Computed values

At the MEAM (force field) level, MnNiCo6 (space group P4/mmm, #123) shows a shear modulus (Hill average) of 83.22 GPa, a Young's modulus (Hill average) of 219.0 GPa, an elastic constant C11 of 280.9 GPa, an elastic constant C12 of 158.7 GPa, an elastic constant C13 of 155.9 GPa and an elastic constant C33 of 277.7 GPa. According to GFN1-xTB (tight binding), rhombohedral Bi2Se3 has a shear modulus (Hill average) of 17.04 GPa, a Young's modulus (Hill average) of 45.34 GPa, an elastic constant C11 of 83.21 GPa, an elastic constant C12 of 33.77 GPa, an elastic constant C13 of 32.73 GPa and an elastic constant C33 of 50.21 GPa. As measured, Bi2Se3 (R-3m) has a Young's modulus of 70 GPa (360 nm film on c-plane sapphire, nanoindentation). According to PET-OMat-S (machine-learned potential), α-quartz GeO2 (space group P3121) has a shear modulus (Hill average) of 27.22 GPa, a Young's modulus (Hill average) of 65.90 GPa, an elastic constant C11 of 60.79 GPa, an elastic constant C12 of 19.02 GPa, an elastic constant C13 of 23.63 GPa and an elastic constant C33 of 96.30 GPa. When it is measured, the C11 is 68.1 GPa (single crystal, Brillouin scattering), the C12 is 22 GPa (single crystal, Brillouin scattering), the C13 is 32 GPa (single crystal, Brillouin scattering) and the C33 is 118 GPa (single crystal, Brillouin scattering). When GeO2 (amorphous) is measured, the Young's modulus is 43 GPa. When GeO2 (amorphous, vitreous) is measured, the shear modulus is 18.9 GPa (77 K). According to LDA, InGa2N3 (space group P3m1, #156) has a shear modulus (Hill average) of 83.13 GPa, a Young's modulus (Hill average) of 215.5 GPa, an elastic constant C11 of 304.8 GPa, an elastic constant C12 of 111.7 GPa and an elastic constant C13 of 96.23 GPa. According to SevenNet-0 (machine-learned potential), InAlO3 (space group R3, #146) has a shear modulus (Hill average) of 74.62 GPa, a Young's modulus (Hill average) of 191.1 GPa, an elastic constant C11 of 304.9 GPa, an elastic constant C12 of 124.7 GPa, an elastic constant C13 of 63.65 GPa and an elastic constant C33 of 222.5 GPa. At the GGA-PBE level, BaTiO3 (space group Pm-3m, #221) (at the lattice parameters of SrTiO3) shows a shear modulus (Hill average) of 129.6 GPa, a Young's modulus (Hill average) of 324.6 GPa, an elastic constant C11 of 379.3 GPa, an elastic constant C12 of 137.9 GPa and an elastic constant C44 of 135.9 GPa. In the lab, unstrained BaTiO3 (cubic, Pm-3m) shows a Young's modulus of 120 GPa (ceramic, above Tc), a C11 of 214 GPa, a C12 of 140 GPa and a C44 of 108 GPa (single crystal, paraelectric phase). In the lab, unstrained BaTiO3 (tetragonal, P4mm) shows a shear modulus of 67 GPa (polycrystal, 293 K, isotropic average from single-crystal data). At the MS2 level, rocksalt PbTe (space group Fm-3m, #225) shows a shear modulus (Hill average) of 27.49 GPa, a Young's modulus (Hill average) of 68.48 GPa, an elastic constant C11 of 126.8 GPa, an elastic constant C12 of 3.94 GPa and an elastic constant C44 of 14.94 GPa. In experiments on it, the shear modulus is 21.1 GPa (300 K, from measured sound speeds, ultrasonic pulse-echo), the Young's modulus is 54.1 GPa (300 K, ultrasonic pulse-echo), the C11 is 104 GPa (rock salt, 300 K), the C12 is 7.7 GPa (single crystal, 298 K, adiabatic) and the C44 is 13.4 GPa (NaCl structure, single crystal, 298 K, ultrasonic). According to PET-MAD-S 1.6 (machine-learned potential), Ge5Si7 (space group Cm, #8) has a shear modulus (Hill average) of 50.91 GPa and a Young's modulus (Hill average) of 126.0 GPa. At the r²SCAN level, cubic diamond (C) shows a shear modulus (Hill average) of 548.6 GPa, a Young's modulus (Hill average) of 1174 GPa, an elastic constant C11 of 1115 GPa, an elastic constant C12 of 126.1 GPa and an elastic constant C44 of 588.0 GPa. In experiments on C (Fd-3m), the shear modulus is 535 GPa (diamond, Voigt-Reuss-Hill average), the Young's modulus is 1200 GPa (diamond, approximate value), the C11 is 1076.4 GPa (cubic, 298 K), the C12 is 125 GPa (diamond, 300 K) and the C44 is 576 GPa (cubic, single crystal). At the PET-OMat-S (machine-learned potential) level, MoCrB8 (space group C2/m, #12) shows a shear modulus (Hill average) of 229.2 GPa and a Young's modulus (Hill average) of 529.4 GPa. According to SevenNet-l3i5+D3(BJ) (machine-learned potential), Ge5SnN8 (space group I-4) has a shear modulus (Hill average) of 81.19 GPa, a Young's modulus (Hill average) of 211.1 GPa, an elastic constant C11 of 240.4 GPa, an elastic constant C12 of 144.7 GPa, an elastic constant C13 of 145.8 GPa and an elastic constant C33 of 230.1 GPa. At the SevenNet-l3i5 (machine-learned potential) level, W2GeSiO8 (space group Imm2) shows a shear modulus (Hill average) of 73.38 GPa, a Young's modulus (Hill average) of 198.4 GPa, a Poisson's ratio (Hill average) of 0.352, a longitudinal speed of sound in a polycrystal of 6.440 km/s, a transverse speed of sound in a polycrystal of 3.079 km/s and an elastic Debye temperature of 468.4 K.